DFT results

compound	symmetry	system	functional	remark	result	observed
Cu2MgGeTe4	I-4, tetragonal	temperature: 300	r2SCAN+rVV10	-	lattice thermal conductivity in its best direction at 300 K by the Boltzmann equation in r2SCAN 5.59 W/(m K); mean lattice thermal conductivity with one isotope of each element at 300 K by the Boltzmann equation in r2SCAN 5.55 W/(m K); share of the heat-carrying phonons' scattering that is by four-phonon collisions at 300 K by the Boltzmann equation in r2SCAN 17.0 %; free path beyond which half of the heat is carried at 300 K by the Boltzmann equation in r2SCAN 101.0 nm; lattice thermal conductivity along a at 300 K by the Boltzmann equation in r2SCAN 5.59 W/(m K); lattice thermal conductivity along b at 300 K by the Boltzmann equation in r2SCAN 5.59 W/(m K)	-
orthorhombic SrSnO3	Pnma	-	r²SCAN	-	lattice thermal conductivity in its best direction at 300 K by the Boltzmann equation in r2SCAN 5.02 W/(m K)	-
InSbSe	Pm	-	AMSET without the carriers' screening of phonons (r2SCAN's bands fitted to HSE06's, with spin-orbit coupling)	-	Seebeck coefficient with 10¹⁹ holes per cm³ at 600 K by AMSET 373 μV/K; rate at which polar phonons scatter holes in the pure crystal at 600 K 107.0 per ps; share of polar phonons in the pure crystal's scattering of holes at 600 K 76 %; conductivity with 10¹⁹ holes per cm³ at 600 K by AMSET 25 S/cm	-
SrZnPF	P4/nmm, tetragonal	-	r²SCAN	-	density 4.64 g/cm³; energy above competing phases -8 meV/atom; cohesive energy 4.00 eV/atom	-
KCdScTe3	Cmcm	-	HSE06	with a line 75% as strong at 75 cm⁻¹	frequency of the strongest Raman line in HSE06 134 cm⁻¹	-
Rb4CdBr6	R-3c	-	r²SCAN	-	net magnetic moment 0.00 μB/atom	-
CoPSe	Pbca, orthorhombic	(001) surface, without spin polarization	r2SCAN+rVV10	-	surface energy 0.94 J/m2	-
LuCuIn	P-62m, hexagonal	-	r2SCAN+rVV10	-	net magnetic moment 0.00 μB/atom	-
MnAsO4	P21/c, monoclinic	-	r2SCAN+U	-	density 4.46 g/cm³; energy above competing phases -3 meV/atom	-
LaMnPN	P4/nmm, tetragonal	-	r²SCAN	-	width of the hyperbolic range of photon energy 0.00 eV; chroma C* 3; lightness L* 67; redness a* -3; yellowness b* 2; least plasma energy over polarisations 2.13 eV	-
Mg2GeSiN4	I-42m, tetragonal	-	r²SCAN	-	density 3.86 g/cm³; energy above competing phases 122 meV/atom; cohesive energy 4.82 eV/atom	-
epsilon-CoSi	-	-	r2SCAN, quasi-harmonic to first order	-	mean linear thermal expansion at 300 K by r2SCAN 8.7 10⁻⁶/K; mean linear thermal expansion from 300 to 1000 K by r2SCAN 9.81 10⁻⁶/K; mean Grüneisen parameter at 300 K by r2SCAN 1.86; thermal pressure coefficient at 300 K by r2SCAN 6.20 MPa/K	linear thermal expansion coefficient 9.8 10⁻⁶/K (300 K, dilatometry)
α-PbO2-type GeO2	Pbcn, orthorhombic	-	r2SCANh	-	calculated least direct gap 3.94 eV; density 6.42 g/cm³; energy above competing phases 37 meV/atom	GeO2 (rutile, P42/mnm): band gap 4.68 eV; GeO2 (α): density 6.239 g/cm³
FeSbTe	P21/c, monoclinic	-	r2SCAN+rVV10	-	formation energy -0.01 eV/atom	-
wulfenite (PbMoO4)	I41/a	-	r2SCANh	-	formation energy -1.94 eV/atom	formation enthalpy -1052.3 kJ/mol, or -1.8177 eV/atom (wulfenite, 298 K)
NaMgBO3	C2/c, monoclinic	-	r²SCAN	-	density 2.99 g/cm³; energy above competing phases -3 meV/atom; cohesive energy 5.53 eV/atom	-
AgCuIn10S16	P-4m2, tetragonal	(210) surface	r²SCAN	perhaps lowered by a distortion	surface energy 0.48 J/m2	-
Sc6CoRu5	Immm, orthorhombic	-	r2SCAN, with independent particles	-	film's extinction coefficient k at 193 nm 2.64; film's refractive index n at 193 nm 0.98; thickness for an optical density of 3 at 193 nm 42 nm	-
Mn5Co6Ga	P-3m1, trigonal	-	r²SCAN	-	largest atomic moment 3.14 μB; magnetisation 0.00 T; size of the spin polarisation at Fermi level 0.00 %; lead of parallel spins over the best other order -4 meV per magnetic atom	-
NaPd4Tl6	I-42m, tetragonal	-	r²SCAN	-	net magnetic moment 0.00 μB/atom	-
CaAu6Bi2	P3m1, trigonal	-	r2SCAN+rVV10	-	density 14.39 g/cm³; cohesive energy 3.62 eV/atom; states at Fermi level 0.29 per eV per atom	-
Co3Ni5	P2/m, monoclinic	-	r2SCAN, from the optical spectrum	-	plasma energy of the free electrons 6.75 eV	-
MgCd7O8	P3m1, trigonal	(10-10) surface	r²SCAN	-	surface energy 0.91 J/m2	-
MgFeVMo3O14	P1	-	r2SCAN+U, with HSE06's ε∞	-	largest longitudinal piezoelectric voltage coefficient 183.5 mV m/N; largest coupling of a longitudinal thickness vibration 16.3 %; largest coupling of a shear thickness vibration 14.6 %; largest harvesting figure e31,f²/ε 6.5 GPa	-
Tm3B5O12	Pmna, orthorhombic	-	r²SCAN	-	free path beyond which half of the heat is carried at 300 K by the Boltzmann equation in r2SCAN 78.5 nm; mean lattice thermal conductivity with one isotope of each element at 300 K by the Boltzmann equation in r2SCAN 7.62 W/(m K); share of the heat-carrying phonons' scattering that is by four-phonon collisions at 300 K by the Boltzmann equation in r2SCAN 5.7 %	-
Bi4MgO9	P2/c, monoclinic	temperature: 300	Boltzmann equation in PET-MAD, on a structure that the potential relaxed and DFT didn't	-	mean lattice thermal conductivity at 300 K by the Boltzmann equation in a learned potential 1.09 W/(m K); lattice thermal conductivity in its best direction at 300 K by the Boltzmann equation in a learned potential 1.25 W/(m K); lattice thermal conductivity in its worst direction at 300 K by the Boltzmann equation in a learned potential 0.88 W/(m K); ratio of the best direction's lattice thermal conductivity to the worst's at 300 K by the Boltzmann equation in a learned potential 1.42; mean lattice thermal conductivity with one isotope of each element at 300 K by the Boltzmann equation in a learned potential 1.09 W/(m K); mean width of the phonons, as a share of their frequency, at 300 K by the Boltzmann equation in a learned potential 6.32 %	-
HfTi3O8	P-1, triclinic	-	r²SCAN	-	shear modulus 70 GPa; Young's modulus 182 GPa	-
La2YIr	Pnma, orthorhombic	-	r2SCAN, for the best-conducting or the mean polarisation	-	energy of the lowest plasmon for the best-conducting or the mean polarisation 10.99 eV	-
SrSmCoO4	I4mm, tetragonal	-	r2SCAN+U	-	shear modulus 104 GPa; Young's modulus 260 GPa	-
RbNa2NbO4	I-42m, tetragonal	-	a fit to the RPA's screening (on r2SCAN's bands)	-	inverse range of the screening 1.31 Å⁻¹	-
YPt2In	P63/mmc, hexagonal	(20-23) surface	r²SCAN	-	surface energy 1.33 J/m2	-
Ca2Ge3O8	C2/m	-	r²SCAN	-	lattice thermal conductivity in its best direction at 300 K by the Boltzmann equation in r2SCAN 10.00 W/(m K)	-